Simulation summary

| Compound | Space group | System | Theory | Volume [Å³/atom] | experiment |
|---|---|---|---|---|---|
| CeScSi | No. 139 | - | GGA-PBE | 23.8 | volume = 24.26 Å³/atom (diffraction) |
| NpIrPtGaSi | No. 67 | - | r²SCAN | 17.9 | - |
| Tl2OsF6 | C2/m | - | r²SCAN | 16.5 | - |
| BaPtH6 | R-3m | - | r²SCAN | 11.9 | - |
| CaBe2Sb2 | P-3m1 | - | HSE06 | 22.0 | - |
| caesium sulphide (Cs<sub>2</sub>S) | No. 136 | - | r²SCAN+rVV10 | 53.1 | Cs2S (Pnma): volume = 39.93 Å³/atom (diffraction) |
| LaTe2 | P4/nmm | - | GGA-PBE | 32.3 | volume = 31.74 Å³/atom (diffraction) |
| Ba<sub>3</sub>In<sub>2</sub>Pb<sub>2</sub> | No. 71 | - | r²SCAN | 39.5 | - |
| nitrogen sesquioxide (N<sub>2</sub>O<sub>3</sub>) | No. 19 | - | r²SCAN+D4 | 14.0 | volume = 14.18 Å³/atom (diffraction) |
| Mn2SiON2 | Cmc21 | - | r²SCAN+rVV10 | 11.4 | - |
| ScB<sub>3</sub>C<sub>3</sub> | No. 223 | - | r²SCAN | 7.5 | - |
| BaSrAuAs | No. 216 | - | GGA-PBE | 30.2 | - |
| Zr8Mo4O15(O2)(PO4)8 | P1 | - | r²SCAN+U | 16.4 | - |
| MgCuAl<sub>2</sub> | No. 63 | - | GGA-PBE | 16.6 | volume = 16.55 Å³/atom (diffraction) |
| W<sub>2</sub>IrB<sub>6</sub> | No. 63 | - | GGA-PBE | 9.4 | - |
| CsClF<sub>4</sub> | No. 71 | - | r²SCAN+rVV10 | 17.9 | - |
| rock salt scandium monocarbide | - | - | r²SCAN | 12.8 | - |
| YbMnSi | No. 129 | - | r²SCAN | 19.5 | YbMnSi (Pnma): volume = 17.87 Å³/atom (diffraction) |
| Gd2BrCl3 | P3m1 | - | r²SCAN | 28.4 | - |
| Ba<sub>2</sub>RhH<sub>5</sub> | No. 107 | - | r²SCAN | 16.2 | - |
| chromous sulfide (CrS) | No. 63 | - | r²SCAN+rVV10 | 17.1 | CrS (P63/mmc): volume = 14.81 Å³/atom (diffraction) |
| RuRhGa<sub>2</sub> | No. 225 | - | r²SCAN | 13.4 | - |
| BaAg<sub>2</sub>GaS<sub>4</sub> | No. 121 | - | r²SCAN+rVV10 | 22.5 | - |
| La<sub>9</sub>P | No. 162 | no spin | r²SCAN | 36.5 | - |
| Sc<sub>3</sub>Cu<sub>2</sub>Sn<sub>3</sub> | No. 156 | no spin | r²SCAN | 21.5 | - |
| Li<sub>6</sub>Tl<sub>2</sub>Pb | No. 65 | no spin | r²SCAN | 19.8 | - |
| SrCu<sub>2</sub>O<sub>3</sub> | No. 65 | - | r²SCAN | 13.2 | - |
| cobalt(IV) fluoride (CoF<sub>4</sub>) | No. 109 | - | HSE06 | 11.2 | - |
| LuScPdPt | No. 216 | - | GGA-PBE | 19.2 | - |
| cubic perovskite RbPaO<sub>3</sub> | - | - | r²SCAN | 16.8 | - |
| GdNiGa<sub>4</sub> | No. 63 | - | r²SCAN | 17.0 | - |
| PNH3Cl3 | P21/m | - | r²SCAN+D4 | 18.1 | - |